1. ordered AlP0.4As0.2Sb0.4 (space group R3m), biaxially strained by -3% in the (0001) plane: r²SCAN+SOC average volume per atom 23 Å³ per atom
2. AlBN2 (space group Pmn21), at 16 GPa: PBEsol average volume per atom 8 Å³ per atom
3. ordered InTe0.25S0.75 (space group Pm): r2SCAN average volume per atom 27 Å³ per atom
4. AgCuHgSiTe4 (space group I-4): r2SCAN average volume per atom 30 Å³ per atom
5. ordered Hf0.75Zr0.25Se2 (space group C2/m): r2SCAN average volume per atom 25 Å³ per atom
6. Pb3SnO6 (space group R-3): LDA average volume per atom 14 Å³ per atom
7. Ti6In2O (space group Fm-3m): MS1 average volume per atom 16 Å³ per atom
8. Hf5Au (space group Cmmm): r²SCAN+SOC average volume per atom 21 Å³ per atom
9. Cs2PbBrI3 (space group Immm), biaxially strained by +1.6% in the (001) plane: SevenNet-l3i5+D3(BJ) (machine-learned potential) average volume per atom 52 Å³ per atom
10. Ti2MoSn (space group P4/mmm): PET-OMat-S (machine-learned potential) average volume per atom 17 Å³ per atom
11. ceria (CeO2) (space group Fm-3m), +0.75% uniaxial strain along [001]: PBEsol average volume per atom 13 Å³ per atom [experiment: unstrained CeO2 (Fm-3m): volume = 13.18 Å³/atom (298 K, diffraction)]
12. In4AsPSb2 (space group I-4): HSE06 average volume per atom 31 Å³ per atom
13. Ag2VPO6 (space group C2/m), at 4 GPa: PBEsol average volume per atom 11 Å³ per atom [experiment: Ag2VPO6 (C2/m) at ambient pressure: volume = 12.33 Å³/atom (diffraction)]
14. Zr3AlC2 MAX phase: HISS average volume per atom 16 Å³ per atom
15. SrCaAg3In (space group Cm): PET-OMat-S (machine-learned potential) average volume per atom 26 Å³ per atom
16. AuGeAs2 (space group C2/m), at 10 GPa: BLYP average volume per atom 20 Å³ per atom
17. Co2FeAl (space group Fm-3m), +1.5% uniaxial strain along [111]: HSE06 average volume per atom 12 Å³ per atom
18. A15 Ta3Sn: r²SCAN+D3(BJ)+SOC average volume per atom 18 Å³ per atom [experiment: volume = 18.36 Å³/atom (diffraction)]
19. ordered Rb0.5Cs0.5ZnAs0.75P0.25 (space group Cm): PET-MAD-S 1.6 (machine-learned potential) average volume per atom 29 Å³ per atom
20. ordered In0.25Al0.75Sb0.75As0.25 (space group P3m1): r2SCAN average volume per atom 29 Å³ per atom
21. K2PbHfTe4 (space group P2/m), at 1 GPa: HSE06 average volume per atom 34 Å³ per atom
22. Rb2GaF5 (space group P4/mmm): PBEsol+D3(BJ) average volume per atom 18 Å³ per atom
23. Ga2AlP2As (space group I-4m2): r²SCAN-L average volume per atom 21 Å³ per atom
24. InAlAsBi (space group P2221): PBEsol average volume per atom 30 Å³ per atom